Simulation summary

FeScGeSe5 [Cm] by r2SCAN+rVV10 → volume 25.0 Å³/atom
NiCo2SnO6 [R3] by r2SCAN+U+rVV10 → volume 9.7 Å³/atom
ordered Zr0.5Ti0.5O2 [C2] by r2SCAN+U → volume 12.9 Å³/atom
CuSc3O5 [P6_3/mmc] by r²SCAN → volume 11.0 Å³/atom
B4O5S [C2] by r2SCAN+rVV10 → volume 11.9 Å³/atom
Sc2Nb3Mn9Al [C2] by r²SCAN → volume 15.5 Å³/atom
Zn2GeO3 [P21/c] by r²SCAN → volume 13.4 Å³/atom
CaIn3Ge4 [P2/c] by r²SCAN → volume 24.7 Å³/atom
GaGe3N5 [Pm], no spin by r²SCAN → volume 12.1 Å³/atom
RbTl2Fe3O6 [P21] by r2SCAN+rVV10 → volume 17.7 Å³/atom
Li3Te2 [P-3m1] by r²SCAN → volume 26.0 Å³/atom
CuAu5Se3 [P4/nmm] by r2SCAN+rVV10 → volume 18.5 Å³/atom
Ti7MnAl24 [P4/mmm] by r²SCAN → volume 15.5 Å³/atom
wurtsalt ZnZrN2 [P3m1] by r²SCAN → volume 12.3 Å³/atom
Ru2IrO6 [P21/c] by r²SCAN → volume 10.5 Å³/atom
CoSnGe [Pc] by r²SCAN → volume 18.0 Å³/atom
ScGa2N3 [Pnma] by r²SCAN → volume 11.6 Å³/atom
Ag4PtSe3 [P-1] by r2SCAN+rVV10 → volume 19.8 Å³/atom
SnMoO5 [I-4m2] by r2SCAN+rVV10 → volume 14.1 Å³/atom
KBa2Be2(BC4O12)(CO3)2 [C2] by HSE → volume 12.8 Å³/atom
NH4CrCl3 [Cc] by HSE06+D3 → volume 14.0 Å³/atom
MoCu6 [P-1], NM calculation by r²SCAN → volume 12.2 Å³/atom
Mn2Fe3NiGe2 [P-4m2] by r²SCAN → volume 12.5 Å³/atom
Co3Ni3Cu [P4/nmm] by r²SCAN → volume 10.7 Å³/atom
LiCo4Mn5Al5P5N20 [I-4] by r²SCAN → volume 10.3 Å³/atom
D022 WNi3 by r²SCAN → volume 11.6 Å³/atom
ZrTcO4 [I4_1md] by r²SCAN → volume 12.0 Å³/atom
VO2(M1) by r²SCAN → volume 9.7 Å³/atom; vs measured: volume 9.84 Å³/atom (diffraction)
ThZr3Pt4 [Pmc21] by r²SCAN → volume 20.5 Å³/atom
YBiCoS5 [P1] by r2SCAN+rVV10 → volume 21.9 Å³/atom
V8Mn12C5 [Pmmm] by r²SCAN → volume 12.3 Å³/atom
MnFeHfN3 [R3m] by r²SCAN → volume 11.7 Å³/atom